First-principles data

PET-OMat-S+D3(BJ) (machine-learned potential) run on β-gallium(II) selenide [No. 194] finished: lattice thermal conductivity at room temperature, averaged over x, y and z = 14.52 W m-1 K-1, lattice thermal conductivity perpendicular to the c axis at room temperature = 20.83 W m-1 K-1, c-axis κ_lat at room temperature = 1.901 W m-1 K-1, mean κ_lat of the monoisotopic crystal at room temperature = 15.18 W m-1 K-1 [measured: GaSe (P-6m2): thermal conductivity 2 W/(m K) (single crystal, along c, 300 K, read from curves of Guseinov & Rasulov 1966); GaSe (phase not stated): thermal conductivity 9 W/(m K) (in the basal plane)]
r2SCAN run on VNb2 [I4/mmm], on the lattice of VMo2 finished: mean density of states in a window of roughly ±0.2 eV centred on E_F = 1.324 states/eV per atom, mean Fermi velocity ⟨v_F⟩ = 4.572 10⁵ m/s
PET-MAD-S 1.6 (machine-learned potential) run on Cu4In3GaO8 [P-3m1] finished: second-order elastic constant C44 = 20.84 GPa, Hill-averaged Poisson ratio = 0.374, polycrystalline longitudinal elastic wave velocity v_l = 5.561 km/s, transverse wave speed c_T in a polycrystalline solid = 2.498 km/s, Debye temperature from elastic constants = 357.1 K
mBEEF run on Ti2VC3 [No. 164] finished: cell volume per atom = 9.6 Å3/atom
HSEsol run on BaAuSi [P-6m2] finished: cell volume per atom = 26.4 Å3/atom
r2SCAN run on MgHg5ZnTe7 [No. 160] finished: cell volume per atom = 34.2 Å3/atom
PBEsol run on Li3YAs2 [No. 164] finished: heat of formation = -1.02 eV/atom
r²SCAN+D3(BJ) run on Ba2SnOS3 [No. 71] finished: hole conductivity effective mass (directional harmonic mean) = 0.742 mₑ
LDA run on Nb3Se2 [No. 166] finished: cell volume per atom = 17.7 Å3/atom
PBEsol run on Mn3B4 [No. 71] finished: mean density of states in a window of roughly ±0.4 eV centred on E_F = 0.618 states/eV per atom, spin polarisation of the electronic states near the Fermi level = 14.43 %, maximum phonon frequency at Γ (simulation cell) = 927.5 cm⁻¹, maximum site-projected spin moment = 1.578 μ_B [measured: ordered moment 0.44 μB (powder, for Mn, Mn at 4(g) site, neutron diffraction)]
r2SCAN run on Au2In [No. 139] finished: second-order elastic constant C13 = 96.55 GPa, second-order elastic constant C33 = 238.9 GPa, second-order elastic constant C44 = 16.61 GPa, Hill-averaged Poisson ratio = 0.438, polycrystalline longitudinal elastic wave velocity v_l = 2.845 km/s, transverse wave speed c_T in a polycrystalline solid = 0.944 km/s
r2SCAN run on TaNi5 [No. 65] finished: wavenumber of the lowest-lying optical phonon at the Brillouin zone centre (negative if imaginary) = 150.4 cm⁻¹
r2SCAN run on NbIrCoAl [F-43m] finished: heat of formation = -0.68 eV/atom
LDA run on Ag2HgCl2Br2 [No. 5], applied [001]–[010] shear of +2.25% finished: computed lowest direct bandgap = 1.047 eV
r2SCAN run on BaPtGa [No. 129] finished: heat of formation = -0.76 eV/atom
r2SCAN run on Ba2NiCu [Amm2], on the lattice of Ba2PtCu finished: mean density of states in a window of roughly ±0.2 eV centred on E_F = 0.726 states/eV per atom, mean Fermi velocity ⟨v_F⟩ = 3.459 10⁵ m/s
rev-vdW-DF2 run on Zr2TaC3 [No. 164] finished: cell volume per atom = 12.3 Å3/atom
PET-OMat-S (machine-learned potential) run on HfAuAl [No. 216] finished: cell volume per atom = 20.7 Å3/atom
LDA run on PbSi5 [No. 12], +2.4% equibiaxial strain in (001) finished: E_strain = 12.73 meV atom⁻¹, average of the two in-plane principal stresses (tension taken as positive) = 3.708 GPa
rev-vdW-DF2 run on AuZn [P-6m2] (remark: doubtful) finished: mean Fermi velocity ⟨v_F⟩ = 9.954 10⁵ m/s
LDA (VWN) run on MoVN2 [P-6] finished: mean density of states in a window of roughly ±0.4 eV centred on E_F = 0.453 states/eV per atom
r²SCAN+D3(BJ) run on tantalum diselenide (TaSe2) [No. 166], -2.25% [11-20] uniaxial strain (remark: without LO-TO splitting) finished: highest Γ-point phonon frequency = 273 cm⁻¹
r2SCAN run on SrPd2SiAs [I4mm], on the lattice of SrPd2SiP finished: wavenumber of the lowest-lying optical phonon at the Brillouin zone centre (negative if imaginary) = 89.03 cm⁻¹
r2SCAN run on Rb2KAu3Bi2 [R-3m], at 3 GPa (remark: without LO-TO splitting) finished: highest Γ-point phonon frequency = 167 cm⁻¹
MS2 run on MgCuAl4 [No. 12], in the MgAgAl4 lattice finished: mean density of states in a window of roughly ±0.2 eV centred on E_F = 0.375 states/eV per atom
WC run on GeTeSe [P3m1] finished: mean density of states in a window of roughly ±0.4 eV centred on E_F = 0.580 states/eV per atom
Stillinger-Weber (force field) run on Zn2SSe [R3m], +1% biaxial strain in the (0001) plane finished: cell volume per atom = 21.7 Å3/atom
r2SCAN run on rubidium azide (RbN3) [No. 140], in the CsN3 lattice finished: computed E_g = 4.44 eV
PBEsol run on Ta2WRu [Fm-3m] finished: wavenumber of the lowest-lying optical phonon at the Brillouin zone centre (negative if imaginary) = 165.0 cm⁻¹
PBEsol run on MgSnBi2 [No. 122] finished: compression modulus = 34 GPa
PBEsol run on Ta4NiIr7 [C2/m], -1% biaxial strain in the (001) plane (remark: without LO-TO splitting) finished: highest Γ-point phonon frequency = 216 cm⁻¹
GAM run on nickel disilicide (NiSi2) [No. 225] finished: cell volume per atom = 12.6 Å3/atom [measured: volume 13.17 Å³/atom (diffraction)]